First-principles data

W₄Se₅Te₃ (space group P3m1) was studied in PBE+D3(BJ), where its hole effective mass (harmonic mean over directions) equals 1.104 m0.

Within PET-OMat-S (machine-learned potential), InGaAlN3 (space group P3m1) (-0.75% biaxial strain in the (11-20) plane) is found to have a volume per atom of 10 Å3/atom.

PtPdF₈ (space group C2) was studied in PBEsol (remark: doubtful), where its hole effective mass (harmonic mean over directions) equals 3.345 m0.

aluminium nitride (AlN) (-2.4% biaxial strain in the (10-10) plane) was studied in PBE, where its volume per atom equals 10 Å3/atom. When unstrained AlN (P63mc) is measured, the volume is 10.43 Å³/atom (diffraction).